{"formula": "Mn3NiN", "sg": "P4/mmm", "case": "-1% [110] uniaxial strain", "xc": "PET-OMat-S (machine-learned potential)", "V/N [Å3/atom]": 11.1, "expt.": "unstrained Mn3NiN (Pm-3m): volume = 11.74 Å³/atom (diffraction)"}
{"formula": "Fe2CoNi", "sg": "Pmmm", "xc": "PET-OMat-S (machine-learned potential)", "ΔE_f [eV per atom]": 0.00}
{"formula": "NbV2In", "sg": "Ama2", "case": "(001) biaxial strain, ε = -0.75%", "xc": "GGA-PBEsol", "density of states N(E) averaged over approximately E_F ± 0.2 eV [states/eV per atom]": 1.236}
{"formula": "WMo3N4", "sg": "P-3m1", "case": "(0001) biaxial strain, ε = +2%", "xc": "TPSS", "density of states N(E) averaged over approximately E_F ± 0.2 eV [states/eV per atom]": 0.387}
{"formula": "Ga3PBiSb", "sg": "Imm2", "xc": "PET-OMat-S (machine-learned potential)", "V/N [Å3/atom]": 27.8}
{"formula": "Ga3P2As", "sg": "Cc", "xc": "GGA-PBE", "total energy with respect to the Cm-ordered phase [meV/atom]": -2.260}
{"formula": "rock-salt InN", "xc": "GGA-PBEsol", "V/N [Å3/atom]": 12.5, "expt.": "InN (P63mc): volume = 15.39 Å³/atom (diffraction)"}
{"formula": "CdCl2", "sg": "Fm-3m", "xc": "PBE+D3", "remark": "doubtful: it includes the strain energy of another functional's geometry", "ΔE_f [eV per atom]": -0.96, "expt.": "CdCl2 (C19, R-3m): formation enthalpy = -391.5 kJ/mol (298.15 K)"}